{"compound": "Li2SrBr4", "space_group": "Cmc2_1", "method": "DFT (r2SCAN)", "average volume per atom [Å3/atom]": 25.7}
{"compound": "Ca16Bi12Sc15TaS20", "space_group": "R3m", "method": "r2SCAN+rVV10", "average volume per atom [Å3/atom]": 23.4}
{"compound": "Sc6Se5", "space_group": "C2/m", "method": "DFT (r2SCAN)", "average volume per atom [Å3/atom]": 21.3}
{"compound": "ordered Na0.5Li1.5S", "space_group": "P2_1/m", "method": "DFT (r2SCAN)", "average volume per atom [Å3/atom]": 15.8}
{"compound": "HfTa2C2", "space_group": "Immm", "method": "DFT (r2SCAN)", "average volume per atom [Å3/atom]": 13.7}
{"compound": "Ba7CaCu4Ir4O24", "space_group": "P2", "method": "r2SCAN+U", "average volume per atom [Å3/atom]": 13.2}
{"compound": "HgZn2Al3", "space_group": "P6_3/mmc", "method": "DFT (r2SCAN)", "average volume per atom [Å3/atom]": 16.8}
{"compound": "Sr2Ru3O8", "space_group": "C2/m", "method": "r2SCAN+rVV10", "average volume per atom [Å3/atom]": 13.7}
{"compound": "Sr4Bi2O", "space_group": "I4/mmm", "method": "DFT (r2SCAN)", "average volume per atom [Å3/atom]": 31.6}
{"compound": "Ti6Re2Os3Hg5", "space_group": "Pmmm", "method": "r2SCAN+rVV10", "average volume per atom [Å3/atom]": 17.7}
{"compound": "Tl3AgI4", "space_group": "Pmmn", "method": "r2SCAN+rVV10", "average volume per atom [Å3/atom]": 36.6}
{"compound": "Ba3Ca4Ge13", "space_group": "P21/m", "method": "DFT (r2SCAN)", "average volume per atom [Å3/atom]": 25.5}
{"compound": "LiNd3SiS7", "space_group": "P63", "method": "DFT (r2SCAN)", "average volume per atom [Å3/atom]": 21.5}
{"compound": "Rb3BAs2", "space_group": "Immm", "method": "r2SCAN+rVV10", "average volume per atom [Å3/atom]": 34.5, "measured": "Rb3BAs2 (C2/c): volume = 34.62 Å³/atom (diffraction)"}
{"compound": "zinc orthoperiodate", "space_group": "P312", "method": "DFT (r2SCAN)", "average volume per atom [Å3/atom]": 10.7}
{"compound": "Mg13Co3O16", "space_group": "Pm-3m", "method": "hybrid DFT (HSE06)", "average volume per atom [Å3/atom]": 9.3}
{"compound": "NiCuZnGa", "space_group": "F-43m", "method": "DFT (r2SCAN)", "average volume per atom [Å3/atom]": 12.2}
{"compound": "Mo2CoGa3", "space_group": "P4132", "method": "DFT (LDA)", "average volume per atom [Å3/atom]": 13.1}
{"compound": "Li5B6C6", "space_group": "P-31m", "method": "DFT (r2SCAN)", "average volume per atom [Å3/atom]": 8.0}
{"compound": "MnSc8In22TcS48", "space_group": "R3", "method": "DFT (r2SCAN)", "average volume per atom [Å3/atom]": 21.8}
{"compound": "Ag16Cd7MoSi8Te8Se24", "space_group": "Cm", "method": "r2SCAN+rVV10", "average volume per atom [Å3/atom]": 26.3}
{"compound": "KSr4P2I3", "space_group": "R-3m", "method": "DFT (r2SCAN)", "average volume per atom [Å3/atom]": 36.2}
{"compound": "Ac2CoSi", "space_group": "P6_3/mmc", "method": "r2SCAN+rVV10", "average volume per atom [Å3/atom]": 29.9}
{"compound": "CaBe2N2", "space_group": "P4/mbm", "method": "DFT (r2SCAN)", "average volume per atom [Å3/atom]": 10.8, "measured": "CaBe2N2 (I4/mcm): volume = 10.64 Å³/atom (diffraction)"}
{"compound": "Re3As7", "space_group": "Im-3m", "system": "ISPIN = 1", "method": "r2SCAN+rVV10", "average volume per atom [Å3/atom]": 16.9, "measured": "Re3As7 (Im-3m): volume = 16.55 Å³/atom (diffraction)"}
{"compound": "Cr4GaB4", "space_group": "Pmmm", "method": "DFT (r2SCAN)", "average volume per atom [Å3/atom]": 9.2}
{"compound": "ZnBe6O7", "space_group": "R3", "method": "hybrid DFT (HSE06)", "average volume per atom [Å3/atom]": 7.4}
{"compound": "gallium orthoarsenate", "space_group": "P-1", "method": "DFT (r2SCAN)", "average volume per atom [Å3/atom]": 11.9, "measured": "GaAsO4 (P3121): volume = 13.63 Å³/atom (293 K, diffraction)"}
{"compound": "Cu3Zn2SbO6", "space_group": "C2/m", "method": "hybrid DFT (HSE06)", "average volume per atom [Å3/atom]": 12.1}
{"compound": "TiAlGe", "space_group": "P4/nmm", "method": "DFT (r2SCAN)", "average volume per atom [Å3/atom]": 16.6}
{"compound": "CoNi3As8", "space_group": "R-3", "method": "DFT (r2SCAN)", "average volume per atom [Å3/atom]": 15.8}
{"compound": "InAl2Sb3", "space_group": "Cc", "method": "r2SCAN+rVV10", "average volume per atom [Å3/atom]": 30.8}